Computed values

Within r2SCAN, LiPr2AgO2Se2 in P-4m2, tetragonal is found to have an atomic volume of 19.3 Å³ per atom.

Within r2SCAN, Pd5Cu2Zn2 in Cm, monoclinic is found to have an imaginary part of the interband dielectric function at 0.5 eV of 69, an imaginary part of the interband dielectric function at 0.75 eV of 54, an imaginary part of the interband dielectric function at 1 eV of 45, an imaginary part of the interband dielectric function at 1.25 eV of 32, an imaginary part of the interband dielectric function at 1.5 eV of 24 and an imaginary part of the interband dielectric function at 2 eV of 17.

Within r2SCAN, gallium niobate (GaNbO4) in I4_1md, tetragonal is found to have an atomic volume of 10.9 Å³ per atom. In the lab, GaNbO4 (C2) shows a volume of 12.59 Å³/atom (diffraction).

Within r2SCAN+rVV10 shifted to the HSE06 gap, ordered CsBr0.8Cl0.2 in I4/mmm, tetragonal is found to have a refractive index in the long-wavelength limit of 1.61, an ε∞ of 2.60, a real part of the complex refractive index at 589 nm of 1.63, a double refraction at long wavelengths of 0.000, a 589 nm birefringence of 0.000 and an Abbe coefficient of 39.